DFT results

CuCa2SrSi2O8 (space group P-3m1) was studied in revTPSS, where its E_form equals -2.63 eV atom⁻¹.

Within r²SCAN, GaAl (space group R-3m) is found to have an E_form of 0.09 eV atom⁻¹.

In4Ti2Ca (space group I4/mmm) was studied in GGA-PBEsol, where its E_form equals -0.29 eV atom⁻¹.

Within PET-OMAD-S (machine-learned potential), Sn4SeS5Te2 (space group P1) (remark: doubtful: it includes the strain energy of another functional's geometry) is found to have an E_form of -0.30 eV atom⁻¹.

Cu2YMg (space group Fm-3m) was studied in GGA-PBEsol, where its E_form equals -0.18 eV atom⁻¹.

Within RPA@r2SCAN, HZnOF (space group Pmn21) is found to have an E_form of -1.81 eV atom⁻¹.

Al2In3PSb4 (space group C2) was studied in r²SCAN, where its E_form equals -0.29 eV atom⁻¹.

RhAgSe2 (space group R-3m) was studied in LDA, where its E_form equals -0.14 eV atom⁻¹.

AlB2-type TaB2 (space group P6/mmm) was studied in LDA, where its E_form equals -0.71 eV atom⁻¹. Measurements on it find a formation enthalpy of -194.7 kJ/mol (298 K, calorimetry).

VNbRb2S4 (space group P-6m2) was studied in HSE06 (remark: doubtful: it includes the strain energy of another functional's geometry), where its E_form equals -1.12 eV atom⁻¹.

WCuSr2O6 (space group C2/m) was studied in GGA-PBEsol, where its E_form equals -2.34 eV atom⁻¹.

Sb2Te3 (space group P2_1/m) was studied in r2SCAN+D4, where its E_form equals -0.06 eV atom⁻¹. Experiment gives Sb2Te3 (rhombohedral, R-3m) a formation enthalpy of -56.5 kJ/mol (298 K).

Within GGA-PBEsol, YHfGe (space group I4/mmm) is found to have an E_form of -0.70 eV atom⁻¹.

Within r2SCAN+D3(BJ), C30H36Br2N2O4 (space group P-1) (remark: doubtful: the cell isn't fully relaxed) is found to have an E_form of -0.24 eV atom⁻¹.

Cd4ZnO5 (space group R3m) was studied in PBEsol+D3, where its E_form equals -1.22 eV atom⁻¹.

Within r²SCAN, Zr2Ta2NbRu (space group C2/m) is found to have an E_form of -0.27 eV atom⁻¹.

Within SevenNet-l3i5 (machine-learned potential), GeSnC (space group P-3m1) (remark: doubtful: it includes the strain energy of another functional's geometry) is found to have an E_form of 0.61 eV atom⁻¹.

CaPt2ZnGa (space group P4/nmm) was studied in PET-OMat-S (machine-learned potential), where its E_form equals -0.81 eV atom⁻¹.

Within GGA-PBEsol, GaRbP (space group C2/m) is found to have an E_form of -0.39 eV atom⁻¹.

Within TPSS, CuScS2O8 (space group C2/m) (remark: doubtful: it includes the strain energy of another functional's geometry) is found to have an E_form of -1.65 eV atom⁻¹.

InAu2 (space group P6_3/mmc) was studied in SevenNet-l3i5 (machine-learned potential), where its E_form equals -0.13 eV atom⁻¹.

Within GGA-PBE, MnSmBa2S5 (space group Cmc2_1) is found to have an E_form of -1.95 eV atom⁻¹.

Within HSE06, Ga3NiCo2 (space group P4/mmm) (remark: doubtful: it includes the strain energy of another functional's geometry) is found to have an E_form of -0.20 eV atom⁻¹.

Within MACE-MPA-0 (machine-learned potential), InPbBi (space group Pnma) is found to have an E_form of 0.02 eV atom⁻¹.